First-principles data

formula & symmetry & system & observed & functional & calculated minimum vertical band gap [eV] \\
\hline
Cs2AgYBr6 & P4/mmm & - & - & DFT-PBEsol & 2.118 \\
stishovite (silicon dioxide) & P4_2/mnm & - & optical gap = 8.75 eV (single crystal, 290 K, optical absorption threshold) & GW (G₀W₀@PBE) & 8.572 \\
orthorhombic magnesium silicon nitride & - & - & MgSiN2 (Pna21): smallest direct gap = 6.35 eV (film, optical transmittance) & HSE03 & 5.703 \\
ordered Ge2.5Sn0.5N4 & R-3m & - & - & DFT-HSE06 & 2.639 \\
silicon carbide & Amm2 & biaxially strained by +3% in the (001) plane, cell otherwise fixed & unstrained SiC (3C, F-43m): smallest direct gap = 6.0 eV (298 K) & HSE06@PBE & 1.142 \\
Cu2O & R-3m & +2.4% uniaxial strain along [1-100] & unstrained Cu2O (cuprite, Pn-3m): band gap = 2.17 eV (single crystal, 1.2 K, optical absorption) & DFT-HSE06 & 2.651 \\
BiIn3O6 & R3 & - & - & r²SCANh & 3.366 \\
cuprous sulfide & Pn-3m & - & Cu2S (γ (chalcocite), P21/c): smallest direct gap = 1.7 eV (film, 300 K, transmission and reflection) & DFT-r2SCAN & 1.692 \\